Computed values

* Fe5PtPd4 (Cmmm): EAM (force field) bulk modulus 177 GPa
* delafossite silver indium oxide (R-3m): GGA-PBEsol bulk modulus 124 GPa
* SrVO3 (P21/m): MACE-MPA-0 (machine-learned potential) (remark: doubtful: it relaxed to a cell whose proportions differ from the given one's by over 8%) bulk modulus 67 GPa
* monoclinic Ba2Ag2S2Se (C2/m): GGA-PBEsol bulk modulus 45 GPa
* Zr5Al2C2N (R-3m): PET-OMat-S (machine-learned potential) bulk modulus 134 GPa
* B1 chromium monocarbide: DFT-LDA (remark: doubtful) bulk modulus 385 GPa
* rhombohedral scandium oxide fluoride (R-3m): r²SCAN bulk modulus 166 GPa
* trigonal ordered Cd0.75Hg0.25Se0.25Te0.75 (P3m1): r²SCAN bulk modulus 43 GPa
* orthorhombic Ni3GeSi2 (Pmm2): PET-OMat-S (machine-learned potential) (remark: doubtful) bulk modulus 159 GPa
* Ruddlesden-Popper Ba2ZrO4 (I4/mmm): PET-OMAD-S (machine-learned potential) bulk modulus 110 GPa
* orthorhombic ordered In1.5Al0.5O3 (Cmc2_1): GGA-PBEsol bulk modulus 161 GPa
* tetragonal ordered Cd0.5Hg0.5Te (P4/mmm): MACE-MPA-0 (machine-learned potential) bulk modulus 42 GPa
* monoclinic Ni2AuAgIn4 (P2/m): PET-OMat-S (machine-learned potential) bulk modulus 70 GPa
* tetragonal lanthanum orthoniobate (I4_1/amd): r²SCAN bulk modulus 116 GPa; vs observed: LaNbO4 (C2/c): bulk modulus = 111 GPa (high-pressure study to 3.3 GPa)
* cubic HfSi5N8 (F-43m): SevenNet-0+D3(BJ) (machine-learned potential) bulk modulus 318 GPa
* cubic InV4Cu3O12 (Im-3): GGA-PBEsol bulk modulus 229 GPa